compound	symmetry	case	theory	remark	result	lab value
NbMo	Cmmm	-	PET-MAD-S 1.6 (machine-learned potential)	-	E<sub>f</sub> -0.04 eV atom⁻¹	-
rutile-type SiO<sub>2</sub>	-	neutral silicon-site vacancy, in the silicon-rich limit, using a cell of 24 atoms	GGA-PBE	doubtful: it includes the strain energy of another functional's geometry	energy of formation 13.41 eV	-
TiMoN<sub>2</sub>	P-3m1	-	PET-OMat-S (machine-learned potential)	-	mean atomic volume 9.9 Å^3/atom	-
tetragonal BiOBr	P4/nmm	neutral oxygen self-interstitial, 24-atom host supercell	PBE0@PBE	-	theoretical maximum bandgap in the neighbourhood of the Fermi energy 3.828 eV; theoretical HOMO-LUMO gap 3.828 eV	undoped BiOBr (matlockite, P4/nmm): band gap 2.7 eV (approximate value)
MoPI	P6<sub>3</sub>mc	-	PBE+D3(BJ)	-	E<sub>f</sub> -0.14 eV atom⁻¹	-
H<sub>2</sub>FeO<sub>2</sub>	P-3m1	2D slab, 5L	HSE03	-	largest local magnetic moment (spin contribution) 3.692 Bohr magnetons	-
Y<sub>2</sub>HfO<sub>5</sub> (001) surface	Cmcm	10.9 Å thick film	GGA-PBEsol	doubtful: it includes the strain energy of another functional's geometry	surface energy per unit area 1.36 J m-2	-
InTe	I4/mcm	neutral indium-site vacancy (4-fold site), in the indium-rich limit, using a cell of 32 atoms	DFT-LDA	-	energy of formation 1.65 eV	-
ordered Hf<sub>0.5</sub>Zr<sub>0.5</sub>Se<sub>2</sub>	-	neutral zirconium-on-hafnium antisite in a sheet, 36-atom host supercell	GGA-PBEsol	-	VBM depth below vacuum 5.49 eV	-
Heusler VMn<sub>2</sub>Al (110) surface	Fm-3m	10.1 Å thick film	r2SCAN meta-GGA	doubtful	surface energy per unit area 1.94 J m-2	-
SbAs	R3m	-	MACE-MPA-0 (machine-learned potential)	doubtful: it relaxed to a cell whose proportions differ from the given one's by over 8%	mean atomic volume 27.3 Å^3/atom	SbAs (R-3m): volume 25.35 Å³/atom (diffraction)
Zn3As2P4	P-43m	-	PET-MAD-S 1.6 (machine-learned potential)	-	E<sub>f</sub> 0.09 eV atom⁻¹	-
LaRu<sub>2</sub>P<sub>2</sub> (101) surface	I4/mmm	11.3 Å thick film	PET-MAD-S 1.6 (machine-learned potential)	-	surface energy per unit area 1.65 J m-2	-
InGaSeTe	P3m1	germanium-on-gallium substitution (next to 1 In and 3 Te), 1-in-8 replacement	PBE+D3(BJ)	-	a-axis length 4.062 Å; unit cell dimension c 16.50 Å; mean distance between the dopant and its 4 nearest neighbours 2.718 Å; volumetric strain based on volume per atom 0.406 %	-
ZrMoSe2Te2	Pm	neutral Mo vacancy, 24-atom cell, from the pure elements	rev-vdW-DF2	-	energy of formation 3.25 eV	-
FeCoNi2B2	Fmm2	(110) surface, 3.6 Å film	GGA-PBE	-	N(E) within ~0.2 eV of E<sub>F</sub> 0.814 states/eV per atom; spin polarisation of the electronic states near the Fermi level -50.15 %; largest local magnetic moment (spin contribution) 2.558 Bohr magnetons	-